Computed values

Compound	Space group	System	Functional	K_0 [GPa]	lab value
HfTiC2	P4/nmm	-	r²SCAN	247	-
scheelite-type PbWO4	I41/a	-	PET-OMAD-S (machine-learned potential)	70	bulk modulus 66 GPa (powder, equation of state fitted to measured pressure-volume data)
TiTaMo₂	Fm3̄m	-	EAM (force field)	204	-
zinc-blende gallium arsenide	-	-	GGA-PBEsol	70	bulk modulus 75.4 GPa (zincblende)
CsRbBr2	P4/mmm	-	GGA-PBE	11	-
zinc-blende ZnTe	-	at p = 1 GPa	GGA-PBEsol	57	ZnTe (F-43m) at ambient pressure: bulk modulus 51 GPa
ZrHfC2	P4/mmm	-	r²SCAN	238	-
γ-lithium metaborate	-	-	GGA-PBEsol	165	-
CsRb3H4	Pm-3m	-	PBE+D4	12	-
GaAlN2	R-3m	-	GGA-PBEsol	248	-
tetragonal lanthanum vanadate	-	-	PET-OMAD-S (machine-learned potential)	60	LaVO4 (I41/amd): bulk modulus 93 GPa (nanostructure, high-pressure XRD)
rock-salt lanthanum monotelluride	-	-	GGA-PBEsol	62	bulk modulus 55 GPa
sodium nitrite (NaNO₂)	Imm2	[010], [100] shear strain component = +2.25%	GGA-PBEsol	27	unstrained NaNO2 (Imm2): bulk modulus 21.9 GPa (single crystal, diamond-anvil single-crystal XRD)
WGeSi	I4mm	-	SevenNet-l3i5 (machine-learned potential)	216	-
tetragonal LaC2	I4/mmm	-	GGA-PBE	96	bulk modulus 76.3 GPa (tetragonal CaC2-type, 300 K, synchrotron powder XRD in diamond anvil cell)
Lu₃TiN₄	Pm3̄m	-	GGA-PBEsol	206	-